Simulation summary

CsRb3AuCl3 in Pm-3m by r2SCAN+rVV10 -> total magnetic moment per atom 0.00 μ_B/atom
Hf2Zr2Al3 in P6/mmm by DFT (r2SCAN) -> volume per atom 19.3 A^3/atom
cobaltous fluoride in I-42d by r2SCAN+U -> maximum atomic magnetic moment μ_max 2.54 μ_B, magnetization 0.00 T, energy of the lowest non-ferromagnetic order relative to the ferromagnetic state -18 meV per magnetic atom [expt.: CoF2 (rutile, P42/mnm): ordered moment = 2.57 μB (powder, for Co, neutron diffraction)]
MnFeGe2 in P2_1 by DFT (r2SCAN) -> volumetric mass density 7.81 g/cc, energy above the convex hull of competing phases 135 meV atom⁻¹, cohesive energy (E_coh) 3.90 eV per atom, electronic density of states at the Fermi level N(E_F) 0.46 per eV per atom
KLaO2 in P63/mmc by DFT (PBE) -> formation energy from the elements -2.62 eV per atom
CsAuC2 in P4/mmm by r2SCAN+rVV10 -> bulk elastic modulus 35 GPa
LiCaSbO4 in P2/m by DFT (r2SCAN) -> formation energy from the elements -2.22 eV per atom
PdS2Cl6 in C2/m by r2SCAN+rVV10 -> total magnetic moment per atom 0.00 μ_B/atom
MnFe2S4 in Fd-3m by DFT (r2SCAN) -> volume per atom 18.3 A^3/atom
spinel MgSc2Se4 in Fd-3m by r2SCAN+rVV10 -> modulus of rigidity 23 GPa, Young's modulus E 61 GPa
Cs2P3 in Fmmm by DFT (PBE) -> total magnetic moment per atom 0.00 μ_B/atom
Ca3Ni2Cu2Si4 in Immm by DFT (r2SCAN) -> total magnetic moment per atom 0.00 μ_B/atom
YAlCrS4 in I-4 by r2SCAN+rVV10 -> volume per atom 20.7 A^3/atom
aluminium metaphosphate in P4_32_12, no spin by r2SCAN+rVV10 -> formation energy from the elements -2.55 eV per atom
trirutile ferrous tantalate by r2SCAN+U -> total magnetic moment per atom 0.44 μ_B/atom
ErPt2Ge in Pnma, no spin by DFT (PBE) -> volumetric mass density 14.29 g/cc, electronic density of states at the Fermi level N(E_F) 0.36 per eV per atom
BaCa3Cu in Cmcm by DFT (PBE) -> volumetric mass density 2.74 g/cc, energy above the convex hull of competing phases 36 meV atom⁻¹, cohesive energy (E_coh) 2.26 eV per atom, electronic density of states at the Fermi level N(E_F) 1.10 per eV per atom
copper aluminium disulphide in P3m1 by DFT (r2SCAN) -> volumetric mass density 3.91 g/cc, energy above the convex hull of competing phases 138 meV atom⁻¹, cohesive energy (E_coh) 4.18 eV per atom [expt.: CuAlS2 (chalcopyrite, I-42d): density = 3.47 g/cm³]
LuAu3 in Pmmn by DFT (r2SCAN) -> total magnetic moment per atom 0.00 μ_B/atom
Ba3Nb4O12 in P4/mmm by DFT (r2SCAN) -> formation energy from the elements -3.11 eV per atom
TlFeF4 in P4/mmm by r2SCAN+U -> volumetric mass density 5.80 g/cc, energy above the convex hull of competing phases 26 meV atom⁻¹
β-gallium sesquiselenide in Cc by r2SCAN+rVV10 -> total magnetic moment per atom 0.00 μ_B/atom
BaTa2Se4 in P-6m2 by r2SCAN+rVV10 -> volume per atom 24.8 A^3/atom
MgMn3N in Pm-3m by DFT (r2SCAN) -> volume per atom 13.0 A^3/atom
KBiThS4 in Cmc2_1 by r2SCAN+rVV10 -> calculated E_g (direct) 2.52 eV
Li2PbSiS4 in I-42m by hybrid DFT (HSE06) -> calculated E_g (direct) 3.12 eV, calculated band gap with SOC 2.21 eV [expt.: band gap = 2.51 eV (tetragonal)]
Ba4Bi2O9 in P-3m1 by hybrid DFT (HSE06) -> calculated bandgap energy 1.57 eV
YPaBr8 in I-4 by DD-RSH-CAM with spin-orbit coupling -> calculated lowest direct band-to-band transition energy minus band gap in DD-RSH-CAM 0.00 eV
EuSc2ThO6 in Pmn2_1 by DFT (r2SCAN) (remark: the magnetic order is undecided) -> total magnetic moment per atom 0.70 μ_B/atom
MnPt7 in Fm-3m by DFT (r2SCAN) -> total magnetic moment per atom 0.00 μ_B/atom
HgGa2CrCl8 in P-4 by r2SCAN+U -> total magnetic moment per atom 0.00 μ_B/atom
cubic elpasolite Cs2KYF6 by DFT (PBE) -> volume per atom 22.1 A^3/atom [expt.: volume = 21.06 Å³/atom (diffraction)]